3C-SiC in F-43m, -0.5% biaxial strain in the (001) plane
functional: DFT-PBE
atomic volume: 10.4 Å³/atom
measured: unstrained SiC (F-43m): volume 10.35 Å³/atom (diffraction)

A15 Ta3Au in Pm-3n, #223
functional: DFT-PBE
DOS within ~0.2 eV of EF: 1.397 states/eV per atom